DFT results

With rSCAN, we obtain for SnGeSi2O8 in Imm2, #44 (biaxial ε_∥ = +2%, (001) plane) a computed E_g^dir of 3.129 eV.
With PBEsol, we obtain for CdZn3Te4 in Pm, #6 a computed E_g^dir of 0.994 eV.
With LDA, we obtain for GeSi11 in Cm, #8 (biaxial ε_∥ = -1.6%, (001) plane) (remark: doubtful: the gap is so narrow that the bands may be crossed or inverted) a computed E_g^dir of 0.659 eV.
Calculations on Sr2ScNbO6 in P4/mmm with PBE0 yield a computed E_g^dir of 2.875 eV.
With LDA, we obtain for anti-Ruddlesden-Popper Ca4Sb2O in I4/mmm a computed E_g^dir of 0.997 eV.
With PBEsol, we obtain for ZnIn2GeO6 in I4/m, #87 a computed E_g^dir of 0.416 eV.
Calculations on CaHf2O5 in Cmcm (+0.75% biaxial strain in the (001) plane) with r2SCAN yield a computed E_g^dir of 5.291 eV.
With PBE, we obtain for SiS2 (silicon disulfide) in P6_222, #180 a computed E_g^dir of 1.863 eV.
With HSE06@PBE, we obtain for Cd3Bi2S2Cl8 in C2/m, #12 a computed E_g^dir of 3.760 eV.
Calculations on Al5BN6 in R3 with r2SCAN+rVV10 yield a computed E_g^dir of 5.115 eV.
With PBE0@PBE, we obtain for Cs6ZnSnSe6 in Cm, #8 a computed E_g^dir of 3.207 eV.
With HSE06, we obtain for half-Heusler HfNiSi (+2.25% [001] uniaxial strain) a computed E_g^dir of 1.497 eV.
Calculations on HfGeO4 (hafnium germanate) in I-4m2, #119 (at the lattice parameters of HfSiO4) with GW (G₀W₀@PBE) yield a computed E_g^dir of 6.705 eV.
With HSE06@PBE, we obtain for GeSi4C5 in I-4, #82 a computed E_g^dir of 3.003 eV.
Calculations on Pb3Ti2ZrO9 in P4/mmm, #123 with PBEsol yield a computed E_g^dir of 1.592 eV.
With B3LYP, we obtain for YTlOSe in Pmm2 a computed E_g^dir of 2.508 eV.
Calculations on Cu3NbO4 in P-43m, #215 with MS2 (remark: doubtful: the gap is so narrow that the bands may be crossed or inverted) yield a computed E_g^dir of 0.368 eV.
With GW (G₀W₀@PBE), we obtain for GaTe (gallium(II) telluride) in R3m, #160 a computed E_g^dir of 1.518 eV. Measurements on GaTe (P63/mmc) find a smallest direct gap of 1.45 eV (film, optical transmission).
Calculations on SrCaSn2O6 in Imm2, #44 with PBE+U yield a computed E_g^dir of 1.647 eV.
With PBEsol, we obtain for Sr2SnO4 (strontium orthostannate) in I4/mmm, #139 (at the lattice parameters of Sr2TiO4) a computed E_g^dir of 4.054 eV. As measured, unstrained Sr2SnO4 (Cmce) has an optical gap of 4.6 eV (roughly, at an unstated temperature, by optical absorption).
Calculations on NaLi3H4 in Pmmm, #47 with HSE06@PBE yield a computed E_g^dir of 4.530 eV.
With HSE06@PBE, we obtain for HfGeSi2O8 in Pmmm a computed E_g^dir of 3.657 eV.
With HSE06@PBE, we obtain for tetragonal zirconium oxysulfide (biaxial ε_∥ = +1.5%, (001) plane) a computed E_g^dir of 2.000 eV.
With GW (G₀W₀@PBE), we obtain for hexagonal lanthana (remark: doubtful: the step to a band edge, which was taken from another method's bands, may not hold here) a computed E_g^dir of 5.304 eV. When La2O3 (C-form, Ia-3) is measured, the optical gap is 5.6 eV (film, onset of strong absorption, UV absorption edge).